CuAu-I Ga0.5Al0.5As, -3.6% uniaxial strain along [001] by PBE+D3(BJ) → energy relative to the unstrained cell 6.701 meV/atom, uniaxial stress, positive in tension -2.479 GPa
K2PdC2 (potassium palladium carbide) [P-3m1, no. 164], +1.5% uniaxial strain along [0001], other dimensions held by GGA-PBEsol → mean distance to the nearest neighbour 2.109 Å, shortest distance from Pd to its first shell of neighbours 2.013 Å, longest distance from Pd to its first shell of neighbours 2.013 Å
TaWN [P3m1] by GGA-PBEsol → elastic Debye temperature 356.4 K
β-GaN by GGA-PBEsol → Poisson's ratio (Hill average) 0.262, longitudinal speed of sound in a polycrystal 7.342 km/s, transverse speed of sound in a polycrystal 4.170 km/s, elastic Debye temperature 613.9 K [experimental value: GaN (P63mc): Poisson's ratio = 0.18 (single crystal, 298 K), longitudinal speed of sound = 7.799 km/s (single crystal, average of measured single-crystal elastic constants), transverse speed of sound = 4.444 km/s (single crystal, average of measured single-crystal elastic constants); GaN (wurtzite, P63mc): Debye temperature = 600 K]